Computed values

Compound	Space group	System	Functional	Remark	Result	measured
wurtzite cadmium monoxide	-	-	DFT (r2SCAN)	without LO-TO splitting	highest Γ-point phonon frequency 437 1/cm	CdO (rocksalt, Fm-3m): highest zone-centre phonon = 262 cm⁻¹ (infrared measurements)
Ti2W3	R-3m	ε_biax = +3% in the (0001) plane, all other strains zero	hybrid DFT (HSE06)	without LO-TO splitting	highest Γ-point phonon frequency 259 1/cm	-
VO2	P63/mmc	-	HSE03	-	maximum site-projected spin moment 1.003 Bohr magnetons	-
HfTe	Pnma	-	hybrid DFT (HSE06)	-	mean density of states in a window of roughly ±0.4 eV centred on E_F 0.284 states/eV per atom	-
Cd3HgSe4	R3m	-	DFT (r2SCAN)	-	volume per atom 29 Å3/atom	-
hafnium zirconate (HfZrO4)	P21/m	-	DFT (r2SCAN)	-	elastic Debye temperature θ_D 466.9 K	-
ScCo2Cd	C2/m	-	PET-OMat-S (machine-learned potential)	-	volume per atom 15 Å3/atom	-
Mg3NiO4	Pm-3m	-	r2SCAN+rVV10	-	magnetization M 0.0 μB per atom	-
Sr3Y2Ag2O5Se2	I4/mmm	-	DFT (PBEsol)	-	elastic Debye temperature θ_D 288.0 K	-
SrSiO3	Pm-3m	-	SG4	-	minimum optical phonon frequency ω_min at the Γ point (imaginary modes negative) 246.3 1/cm; orientationally averaged electronic relative permittivity ε_r,∞ 3.988; directionally averaged long-wavelength refractive index 1.997; Δn (n_e − n_o) 0.000	SrSiO3 (monoclinic): refractive index = 1.599 (at 589 nm, smaller of two listed indices)
Ca3Ta2O8	C2/m	-	hybrid DFT (HSE06)	-	calculated energy band gap 5.7 eV	-
Zn3In3As2PTe3	Cm	-	DFT (PBEsol)	-	polycrystalline longitudinal sound velocity 3.981 km s⁻¹; polycrystalline shear wave velocity 2.139 km s⁻¹; elastic Debye temperature θ_D 235.3 K	-
Ba2MgH6	P-3m1	at the lattice parameters of Sr2MgH6	DFT (PBEsol)	-	calculated E_g^dir 2.616 eV	-
NiCo2Pt	P4/mmm	-	hybrid DFT (HSE06)	-	ΔE_f -0.4 eV atom⁻¹	-
Ti2PdSi2	P4/mbm	-	WC	-	mean density of states in a window of roughly ±0.2 eV centred on E_F 0.530 states/eV per atom	-
Zn2STe	P3m1	[0001] axis strained uniaxially by +3%	DFT (r2SCAN)	-	calculated E_g^dir 0.600 eV	-
ScZnAlO4	R3m	[0001] axis strained uniaxially by +2.4%	hybrid DFT (HSE06)	-	calculated E_g^dir 4.908 eV	-
Ag2BaGeCl6	R3	-	DFT (PBEsol)	-	electron effective mass m* 0.87 m₀	-
1T-vanadium(IV) telluride	-	-4.5% biaxial strain parallel to (0001)	r2SCAN+rVV10	-	mean density of states in a window of roughly ±0.2 eV centred on E_F 0.580 states/eV per atom; mean carrier speed at the Fermi energy 2.376 10⁵ m/s; degree of spin polarisation around E_F 70.07 %; maximum site-projected spin moment 1.562 Bohr magnetons	-
SrScZn4	Pmmm	-	SOGGA11	-	ΔE_f -0.2 eV atom⁻¹	-
copper selenophosphate (Cu3PSe4)	P-43m	+1% biaxial strain parallel to (001)	SevenNet-l3i5 (machine-learned potential)	-	volume per atom 21 Å3/atom	unstrained Cu3PSe4 (Pmn21): volume = 20.45 Å³/atom (diffraction)
NaAlSnS4	I-4	-	DFT (PBEsol)	-	VRH shear modulus G 10.30 GPa; isotropic Young's modulus in the Voigt–Reuss–Hill (VRH) scheme 26.58 GPa; elastic stiffness constant C11 44.59 GPa; elastic stiffness constant C12 11.24 GPa; elastic stiffness constant C13 16.85 GPa	-
CdSnTe2	R-3m	-	hybrid DFT (HSE06)	-	mean density of states in a window of roughly ±0.2 eV centred on E_F 0.106 states/eV per atom	-
Ga2Al5P4Sb3	R3m	+1.5% biaxial strain parallel to (11-20)	PBE0+SOC	-	calculated energy band gap 0.9 eV	-